Crystal & Space group & System & Theory & Remark & Result & measured \\
\hline
Ca$_3$Mg$_3$In$_2$ & P-62m, No. 189 & neutral indium vacancy (V$_{In}$), relative to the pure elements, supercell of 24 atoms & LDA & doubtful: it includes the strain energy of another functional's geometry & defect formation energy 1.63 eV & - \\
Zr$_3$CoBi & P2$_1$/m, No. 11 & (100) facet, 13.5 Å thick & r2SCAN+rVV10 & - & density of states within about 0.2 eV of the Fermi level 0.874 states/eV per atom & - \\
Nb$_2$TiC$_3$ & C2/m, No. 12 & neutral niobium vacancy (V$_{Nb}$) (site 3 of 3), relative to the pure elements, supercell of 36 atoms & HSE06 & doubtful: it includes the strain energy of another functional's geometry & defect formation energy 5.98 eV & - \\
Mo2SSeTe2 & - & Bi_Se center in a sheet, site fraction 1/6 & r2SCAN+D3(BJ)-ATM & doubtful & electron affinity 5.05 eV & - \\
CoPd$_2$Sb$_8$ & P-1, No. 2 & - & BEEF-vdW & - & density of states within about 0.4 eV of the Fermi level 0.441 states/eV per atom & - \\
Cr4N & Fdd2 & (010) surface, 4.6 Å film & LDA & doubtful & calculated band gap 0.00 eV & - \\
LaLuO$_3$ & P6$_3$/mmc, No. 194 & - & WC & - & calculated band gap 3.10 eV & LaLuO3 (Pnma): optical gap = 5.6 eV (at an unstated temperature, on a single crystal) \\
Lu2MoO6 & I-42m & (101) surface, 11.6 Å film & HSE06 & - & ionization potential 7.51 eV & - \\
MnPt$_4$Ni$_5$ & P4/m, No. 83 & - & PBEsol & - & net moment 0.75 μB per atom & - \\
Sc$_6$AlN$_7$ & R-3m, No. 166 & carbon incorporated on the nitrogen sublattice (C$_{N}$) (site 1 of 4), x_C = 14.3% & HSE06 & - & calculated gap between filled and empty levels 0.000 eV & - \\
Co4Pd3 & P3m1 & - & LDA & doubtful: it includes the strain energy of another functional's geometry & energy of formation 0.15 eV per atom & - \\
zircon-type ScVO$_4$ & I4$_1$/amd, No. 141 & - & HSE06 & - & energy of formation -3.05 eV per atom & - \\
Sc$_2$Co$_2$Si & C2/c, No. 15 & (010) facet, 10.0 Å thick & PBEsol & - & surface energy 1.93 J/m² & - \\
MgZn$_7$SeTe$_7$ & Pmm2, No. 25 & - & PBEsol & - & calculated band gap 1.26 eV & - \\
RuIrCu$_3$Al$_5$ & Cm, No. 8 & - & MACE-MPA-0 (machine-learned potential) & - & transverse speed of sound in a polycrystal 2.942 km/s; elastic Debye temperature 400.3 K & - \\
delafossite ScCuO2 & R-3m & - & HSE06 & - & lattice constant a 3.223 Å; lattice constant c 17.05 Å; density 4.563 g/cm³; mean distance to the nearest neighbour 1.903 Å; shortest distance between two atoms 1.832 Å & a = 3.22, c = 17.1 Å (3-layer polytype, powder) \\